MS1 run on RuSnSe, (010) film, about 9 Å thick (on the ordered crystal's own axes), with S for the outermost Se finished: density of states within about 0.2 eV of the Fermi level = 0.562 states/eV per atom
DFT (LDA) run on (11-20) InAl4AsSb4 surface (R3m, rhombohedral), 6.5 Å slab finished: ionization potential = 5.15 eV
MACE-MPA-0 (machine-learned potential) run on WAl4 (Cm, monoclinic), point defect Sn_Al (site 2 of 7), 1 out of 24 finished: substitution energy = 1.06 eV
r²SCAN+rVV10 run on TiPtS2Se2 (Pm, monoclinic), neutral point defect Li_i, vs. pure elements, 24 atoms/cell finished: formation energy = -1.56 eV
DFT (r2SCAN) run on uranium orthosilicate (I4_1/a, tetragonal) (remark: doubtful: it includes the strain energy of another functional's geometry) finished: formation energy = -3.33 eV/atom [lab value: USiO4 (I41/amd): formation enthalpy = -1970 kJ/mol, or -3.403 eV/atom (powder, 298 K, oxide melt solution calorimetry)]
DFT (r2SCAN) run on Ti4AlCNO (Imm2, orthorhombic) finished: mean distance from N to its 6 nearest neighbours = 2.077 Å
hybrid DFT (HSE06) run on (101) ZrCo2Ni4 surface (I4/mmm, tetragonal), 7.3 Å slab (remark: doubtful: it includes the strain energy of another functional's geometry) finished: surface energy = 1.71 J/m2
hybrid DFT (HSE06) run on (110) AgZn4 surface (C2/m, monoclinic), 10.5 Å slab finished: density of states within about 0.2 eV of the Fermi level = 0.247 states/eV per atom
hybrid DFT (HSE06) run on (100) MgNiSn2 surface (Cmmm, orthorhombic), 6.9 Å slab (remark: doubtful: it includes the strain energy of another functional's geometry) finished: surface energy = 0.82 J/m2
DFT (LDA) run on Mg2LaPt2 (I4/mmm), Co substituting for Pt, 1 in 10 finished: density of states within about 0.4 eV of the Fermi level = 0.528 states/eV per atom
DFT (r2SCAN) run on Li14MnCuO9 (P3, trigonal) (remark: doubtful: the run may have ended in a false, metastable or unconverged electronic or spin state) finished: computed band gap = 0.00 eV
DFT (r2SCAN) run on (010) TaMoN surface (Cm, monoclinic), 5.9 Å slab (remark: doubtful: the cells may differ in a second way, such as a distortion that only some of them made, so their differences needn't come from the stated change) finished: work function = 3.25 eV